First-principles data

1. tetragonal Ba2CuO7Si2 [P-421m], 2 GPa: SevenNet-l3i5 (machine-learned potential) cell volume per atom 15.4 Å3/atom; vs expt.: Ba2CuO7Si2 (P-421m) at ambient pressure: volume = 15.19 Å³/atom (diffraction)
2. MgZr3P [Pm-3m]: MS1 enthalpy of formation -0.37 eV/atom